First-principles data

* WMoS4 (Cm): DFT (LDA) calculated band gap 0.75 eV; vs measured: WMoS4 (alloy, P63/mmc): band gap = 1.4 eV (photoluminescence at ambient conditions)
* HfSeTe (P3m1), sheet, 5 layers: PBE+D3(BJ) mean distance to the nearest neighbour 2.734 Å, height between the outermost atoms 28.91 Å, mean spacing of the layers 6.382 Å
* hcp nickel (0001) surface (P6_3/mmc), d_slab = 6.1 Å: DFT-PBE surface energy 1.86 J/m2; vs measured: Ni (Fm-3m): mean surface energy = 1.94 J/m² (at melting point, in vacuum, zero creep)
* trigonal zinc silicon nitride (ZnSiN2) (P3m1): GLLB-SC calculated band gap 1.76 eV
* HfSiO4 (F-43m), (110) surface, 5.8 Å film: DFT-PBEsol mean distance to the nearest neighbour 1.671 Å, distance between the film's outermost nuclei 4.847 Å, shortest distance between two atoms 1.543 Å
* triclinic ScInN2 (P-1), neutral v_Sc center (site 2 of 2), 24-atom supercell: LAK net spin moment of the cell 2.959 μB, largest spin moment on one atom 0.304 μB
* TiMo (Cmmm): optB86b-vdW (remark: doubtful: it includes the strain energy of another functional's geometry) energy of formation -0.09 eV/atom
* monoclinic Pb6S5Se (1 0 0) surface (C2/m), d_slab = 12.6 Å: DFT-PBE ionization energy 4.36 eV
* orthorhombic Ta2VC3 (0 1 0) surface (Immm), d_slab = 4.4 Å: DFT-PBEsol surface energy 1.87 J/m2
* L12 MnPt3 (Pm-3m): DFT-PBEsol net moment 1.05 μB/atom; vs measured: saturation moment per atom = 1.03 μB (Cu3Au type, 77 K)
* trigonal InGa3TeSeS2 (P3m1): PBE+D3(BJ) lattice constant a 3.838 Å, lattice constant c 15.89 Å, density 4.871 g/cm³, mean distance to the nearest neighbour 2.509 Å, mean distance from In to its 4 nearest neighbours 2.549 Å, mean distance from Ga to its 4 nearest neighbours 2.508 Å
* zinc-blende AlAs (F-43m): PW91 energy of formation -0.53 eV/atom; vs measured: formation enthalpy = -27.8 kcal/mol (298 K)
* hexagonal Gd2O3 (P-3m1), neutral O vacancy (6-fold site), 30-atom cell: DFT-r2SCAN calculated widest gap near the Fermi level 2.479 eV, calculated gap between filled and empty levels 0.975 eV; vs measured: undoped Gd2O3 (Ia-3): band gap = 5.6 eV
* InGa4AlSb6 (Pm): SevenNet-0 (machine-learned potential) volume 31.2 Å³/atom
* CuPt-ordered In2PAs (R3m): DFT-r2SCAN volume 27.1 Å³/atom
* rhombohedral gallium(II) sulfide (GaS) (R3m), 2D slab, 4 layers thick: PBE+D3 (remark: doubtful) ionization energy 5.55 eV; vs measured: GaS (P63/mmc): ionisation energy = 6.5 eV